Simulation summary

Au4 Mo1 Te4 (space group P1, no. 1); r2SCAN+rVV10; volumetric mass density: 10.83 g cm⁻³; formation energy ΔEcp relative to the most competing phases: 75 meV per atom; cohesive energy: 3.54 eV per atom; DOS at EF: 0.26 per eV per atom
Mo3MnIr12 (space group P-6m2); r2SCAN; compression modulus: 340 GPa
(010) Br1 N1 Si1 surface (space group Pca2_1, no. 29); r2SCAN+rVV10; E_surf: 0.13 J/m2
Au1 Cd1 Pt1 Y1 (space group F-43m, no. 216); r2SCAN+rVV10; G: 25.6 GPa; Young's modulus (Y): 71.6 GPa
(010) O4 Pt1 W1 surface (space group Cmmm, no. 65); r2SCAN; E_surf: 0.04 J/m2
Hf2V5Ni3 (space group Pmma); r2SCAN; volume: 14.1 Å3/atom
C20 Fe1 Ta1 Ti18 (space group I4/m, no. 87); r2SCAN; G: 194 GPa; Young's modulus (Y): 467 GPa
Au1 S3 Sb1 (space group P-1, no. 2); r2SCAN+rVV10; E_f: -0.15 eV per atom
As1 B4 C4 Fe2 P1 Sr3 (space group Pcca, no. 54); r2SCAN; largest atom-resolved magnetic moment: 2.82 Bohr magnetons; μ_0M_s: 0.00 T; unsigned degree of spin polarisation at EF: 0.00 %; FM stabilisation energy against the most favourable competing order: -234 meV per magnetic atom
ordered Mg0.5Cd0.5S (space group Cmmm, no. 65); r2SCAN+rVV10; E_f: -1.17 eV per atom
In1 Li1 Mn2 (space group Fm-3m, no. 225); r2SCAN; compression modulus: 61 GPa
Mg3Rh2H12 (space group P-3); r2SCAN; total magnetic moment per atom: 0.00 μ_B/atom
As1 In1 Se3 (space group Pnma, no. 62); r2SCAN+rVV10; E_f: -0.35 eV per atom
Y2TiO5 (space group P21/m); r2SCAN+rVV10; E_f: -3.78 eV per atom
Rb3AsTeS3 (space group Pnma), start: r²SCAN; G0W0@r2SCAN; min. Eg^dir (G0W0, r2SCAN start): 3.81 eV; G₀W₀/r²SCAN gap difference Eg(direct) − Eg(fundamental): 0.00 eV
TlSe-type TlInS2 (space group I4/mcm); r2SCAN; volume: 26.1 Å3/atom [measured: TlInS2 (P63/mmc): volume = 23.63 Å³/atom (diffraction)]